Calculated properties

With r²SCAN, we obtain for a (121) slab of MgAlVO$_4$ in Imma a surface energy of 1.70 J/m². With r2SCAN+U, we obtain for Zn4MnFe3O8 in P1 a bulk modulus of 132 GPa. Calculations on Pt$_3$P$_4$ in Pbca with r2SCAN+rVV10 yield an energy of formation of -0.43 eV per atom. With DD-RSH-CAM with spin-orbit coupling, we obtain for MgGeO$_3$ in C2/m a calculated band gap of 6.78 eV. In the lab, MgGeO3 (Pbca) shows an optical gap of 5.68 eV (polycrystal, 295 K, diffuse reflectance). With r²SCAN, we obtain for a (111) slab of Sr$_2$ErRuO$_6$ double perovskite a surface energy of 1.32 J/m². Calculations on Cu$_6$WO$_6$F$_6$ in R-3 with HSE yield a calculated band gap of 3.58 eV. Calculations on Y$_6$O$_8$(O$_2$) in C2/m with r²SCAN yield an energy of formation of -3.59 eV per atom. With r2SCAN+rVV10, we obtain for a (102) slab of Ag$_2$CuAsS$_4$ in I-42m a surface energy of 0.46 J/m².